First-principles data

PBE run on PbAs2S4 (Pnma, #62), at 3 GPa finished: lattice constant a = 8.936 angstrom, lattice parameter b = 3.713 angstrom, unit-cell edge length c = 18.01 angstrom, ρ = 5.395 g/cm^3, mean nearest-neighbour (NN) spacing = 2.442 angstrom, minimum first-shell distance around As = 2.289 angstrom [measured: PbAs2S4 (Pnma): a = 7.89, b = 4.19, c = 19.62 Å (diffraction, on the paper's own axes); PbAs2S4 (sartorite, P21/c) at ambient pressure: density = 4.98 g/cm³]
PBEsol run on ZrTiSiGe (Pm, #6), at 4 GPa finished: lattice constant a = 2.918 angstrom, lattice parameter b = 3.752 angstrom, unit-cell edge length c = 5.903 angstrom, ρ = 6.248 g/cm^3, mean nearest-neighbour (NN) spacing = 2.625 angstrom, minimum first-shell distance around Ge = 2.639 angstrom
PBE run on In3Ga2Al3N8 (P3m1, #156), +1.2% uniaxial strain along [11-20] finished: lattice constant a = 3.312 angstrom, unit-cell edge length c = 21.66 angstrom, ρ = 5.420 g/cm^3, mean nearest-neighbour (NN) spacing = 1.976 angstrom, minimum first-shell distance around Al = 1.881 angstrom, distance from aluminum to the furthest atom in its first coordination sphere = 2.001 angstrom
PBEsol run on CuGaOTe (P3m1, #156), at 1.5 GPa finished: lattice constant a = 3.537 angstrom, unit-cell edge length c = 6.564 angstrom, ρ = 6.466 g/cm^3, mean nearest-neighbour (NN) spacing = 2.147 angstrom, minimum first-shell distance around Te = 2.514 angstrom, distance from tellurium to the furthest atom in its first coordination sphere = 2.782 angstrom
PBEsol run on Sc6GaN7 (Immm, #71) finished: lattice constant a = 3.142 angstrom, lattice parameter b = 4.466 angstrom, unit-cell edge length c = 21.89 angstrom, ρ = 4.730 g/cm^3, mean nearest-neighbour (NN) spacing = 2.208 angstrom, minimum first-shell distance around Ga = 2.173 angstrom
rev-vdW-DF2 run on Sn2Si4C3Ge3 (P3m1) finished: lattice constant a = 3.375 angstrom, unit-cell edge length c = 20.98 angstrom, ρ = 4.844 g/cm^3, mean nearest-neighbour (NN) spacing = 2.137 angstrom
PBE+U run on Gd3Au3Sb4 (I-43d, #220) finished: lattice constant a = 10.01 angstrom [measured: a = 9.864 Å (Au3Y3Sb4 type)]
rev-vdW-DF2 run on CrTaTe4 (P2/m), +1% uniaxial strain along [010] finished: lattice constant a = 6.423 angstrom, lattice parameter b = 3.768 angstrom, unit-cell edge length c = 6.602 angstrom, ρ = 7.725 g/cm^3, mean nearest-neighbour (NN) spacing = 2.728 angstrom, minimum first-shell distance around Ta = 2.770 angstrom
rev-vdW-DF2 run on SnWSe4 (P2/m, #10), at 2 GPa finished: lattice constant a = 5.631 angstrom, lattice parameter b = 3.543 angstrom, unit-cell edge length c = 6.883 angstrom, ρ = 7.492 g/cm^3, mean nearest-neighbour (NN) spacing = 2.570 angstrom, minimum first-shell distance around W = 2.504 angstrom
rev-vdW-DF2 run on AsF5 (I4/m, #87), +0.5% biaxial strain in the (001) plane (remark: doubtful) finished: lattice constant a = 6.476 angstrom, mean nearest-neighbour (NN) spacing = 1.775 angstrom, minimum first-shell distance around F = 1.743 angstrom
PBEsol run on Cu6ZnGe (P-6m2), +2% uniaxial strain along [0001] finished: lattice constant a = 5.122 angstrom, unit-cell edge length c = 4.265 angstrom, ρ = 8.896 g/cm^3, mean nearest-neighbour (NN) spacing = 2.546 angstrom, minimum first-shell distance around Ge = 2.561 angstrom, distance from germanium to the furthest atom in its first coordination sphere = 2.605 angstrom
PBE+D3(BJ) run on Bi4SSeTe4 (C2/m, #12), at 8 GPa finished: lattice constant a = 18.89 angstrom, lattice parameter b = 4.099 angstrom, unit-cell edge length c = 7.098 angstrom, ρ = 8.876 g/cm^3, mean nearest-neighbour (NN) spacing = 2.934 angstrom, minimum first-shell distance around S = 2.901 angstrom
PBE run on HfCo6Ge6 (P6/mmm, #191), -2.4% uniaxial strain along [1-100] finished: lattice constant a = 4.975 angstrom, unit-cell edge length c = 7.820 angstrom, ρ = 9.446 g/cm^3, mean nearest-neighbour (NN) spacing = 2.454 angstrom, minimum first-shell distance around Co = 2.414 angstrom, distance from cobalt to the furthest atom in its first coordination sphere = 2.640 angstrom
PBE run on orthorhombic tridymite (SiO2) (C2221, #20) finished: lattice constant a = 5.034 angstrom, lattice parameter b = 8.901 angstrom, unit-cell edge length c = 8.382 angstrom, ρ = 2.125 g/cm^3, mean nearest-neighbour (NN) spacing = 1.621 angstrom, minimum first-shell distance around Si = 1.616 angstrom [measured: a = 5.034, b = 8.755, c = 8.212 Å (diffraction, on the paper's own axes), density = 2.26 g/cm³ (α-tridymite, natural mineral)]
r²SCAN run on GeSi2O6 (C222, #21) finished: lattice constant a = 5.118 angstrom, lattice parameter b = 9.016 angstrom, unit-cell edge length c = 5.650 angstrom, ρ = 2.864 g/cm^3, mean nearest-neighbour (NN) spacing = 1.622 angstrom, minimum first-shell distance around Si = 1.606 angstrom
PBEsol run on ordered Cd0.5Zn0.5O (R3m, #160), +0.5% biaxial strain in the (0001) plane finished: lattice constant a = 3.371 angstrom, unit-cell edge length c = 16.89 angstrom, ρ = 6.288 g/cm^3, mean nearest-neighbour (NN) spacing = 2.015 angstrom, minimum first-shell distance around Cd = 2.155 angstrom, distance from cadmium to the furthest atom in its first coordination sphere = 2.184 angstrom
r²SCAN run on MoPtNiAl3 (Amm2, #38), +2.4% uniaxial strain along [100] finished: lattice constant a = 3.563 angstrom, lattice parameter b = 3.876 angstrom, unit-cell edge length c = 12.08 angstrom, ρ = 8.573 g/cm^3, mean nearest-neighbour (NN) spacing = 2.614 angstrom, minimum first-shell distance around Mo = 2.633 angstrom
PBE run on B2 NbRu finished: lattice constant a = 3.171 angstrom, ρ = 10.10 g/cm^3, mean nearest-neighbour (NN) spacing = 2.746 angstrom [measured: a = 3.185 Å (β austenite, B2, high-temperature phase)]
PBE+U run on PtMn3O7 (P21/m, #11) finished: lattice constant a = 6.446 angstrom, lattice parameter b = 3.643 angstrom, unit-cell edge length c = 10.65 angstrom, lattice angle β of the conventional cell = 95.20 degrees
PBEsol run on Ba2TiNbSe6 (P-3m1, #164) finished: lattice constant a = 7.018 angstrom, unit-cell edge length c = 5.871 angstrom, ρ = 5.897 g/cm^3, mean nearest-neighbour (NN) spacing = 2.750 angstrom
PBE+U run on Pb2NiWO6 (Fm-3m, #225) finished: lattice constant a = 8.056 angstrom [measured: a = 7.977 Å (cubic perovskite, 298 K, synthesised at high pressure, X-ray powder diffraction)]
PBEsol run on ZrSiO4 (Cmmm), at 3 GPa finished: lattice constant a = 6.349 angstrom, lattice parameter b = 6.519 angstrom, unit-cell edge length c = 2.949 angstrom, ρ = 4.988 g/cm^3, mean nearest-neighbour (NN) spacing = 1.849 angstrom, minimum first-shell distance around Si = 1.767 angstrom [measured: ZrSiO4 (zircon, I41/amd) at ambient pressure: density = 4670 kg/m³]
PBEsol run on Ta4Co7Cu (C2/m, #12), +1% biaxial strain in the (100) plane finished: lattice constant a = 8.084 angstrom, lattice parameter b = 4.788 angstrom, unit-cell edge length c = 8.284 angstrom, ρ = 13.23 g/cm^3, mean nearest-neighbour (NN) spacing = 2.466 angstrom, minimum first-shell distance around Cu = 2.349 angstrom
r²SCAN run on InF3 (R-3c, #167) finished: lattice constant a = 5.245 angstrom, unit-cell edge length c = 14.71 angstrom, ρ = 4.885 g/cm^3, mean nearest-neighbour (NN) spacing = 2.083 angstrom [measured: a = 5.419, c = 14.43 Å (VF3 type), density = 4.39 g/cm³ (hexagonal, 298 K)]
PBEsol run on PbBi2TiO6 (R3, #146), +1% biaxial strain in the (0001) plane finished: lattice constant a = 5.935 angstrom, unit-cell edge length c = 14.68 angstrom, ρ = 8.553 g/cm^3, mean nearest-neighbour (NN) spacing = 2.098 angstrom, minimum first-shell distance around O = 1.897 angstrom, distance from oxygen to the furthest atom in its first coordination sphere = 2.666 angstrom
PBE run on zinc-blende GaSb (F-43m) finished: lattice constant a = 6.219 angstrom, ρ = 5.289 g/cm^3, mean nearest-neighbour (NN) spacing = 2.693 angstrom [measured: a = 6.096 Å (300 K), density = 5.61 g/cm³ (cubic)]
PBEsol run on PbAl2S4 (Cccm), -2% biaxial strain in the (001) plane finished: lattice constant a = 5.798 angstrom, lattice parameter b = 10.08 angstrom, unit-cell edge length c = 10.51 angstrom, ρ = 4.210 g/cm^3, mean nearest-neighbour (NN) spacing = 2.354 angstrom, minimum first-shell distance around Al = 2.229 angstrom [measured: unstrained PbAl2S4 (tetragonal): density = 4.08 g/cm³ (X-ray density)]
r²SCAN run on LaPt3B (P6/mmm) finished: lattice constant a = 5.451 angstrom, unit-cell edge length c = 6.833 angstrom, ρ = 13.88 g/cm^3, mean nearest-neighbour (NN) spacing = 2.426 angstrom, minimum first-shell distance around Pt = 2.229 angstrom, distance from platinum to the furthest atom in its first coordination sphere = 2.229 angstrom
PBE+D3(BJ) run on In3GaSe3S (P3m1, #156), +2.4% uniaxial strain along [11-20] finished: lattice constant a = 3.929 angstrom, unit-cell edge length c = 16.23 angstrom, ρ = 5.149 g/cm^3, mean nearest-neighbour (NN) spacing = 2.584 angstrom, minimum first-shell distance around Ga = 2.519 angstrom, distance from gallium to the furthest atom in its first coordination sphere = 2.626 angstrom
PBEsol run on AgInV2O6 (P4/mmm), at 8 GPa finished: lattice constant a = 3.715 angstrom, unit-cell edge length c = 7.456 angstrom, ρ = 6.785 g/cm^3, mean nearest-neighbour (NN) spacing = 2.003 angstrom, minimum first-shell distance around V = 1.821 angstrom, distance from vanadium to the furthest atom in its first coordination sphere = 1.907 angstrom
PBEsol run on LiCo2Tl (P63/mmc, #194) finished: lattice constant a = 4.206 angstrom, unit-cell edge length c = 7.466 angstrom, ρ = 9.557 g/cm^3, mean nearest-neighbour (NN) spacing = 2.445 angstrom
PBE run on ZrSn3S8 (R-3m, #166), +0.75% biaxial strain in the (0001) plane finished: lattice constant a = 7.526 angstrom, unit-cell edge length c = 18.18 angstrom, ρ = 3.930 g/cm^3, mean nearest-neighbour (NN) spacing = 2.604 angstrom, minimum first-shell distance around S = 2.601 angstrom, distance from sulfur to the furthest atom in its first coordination sphere = 2.611 angstrom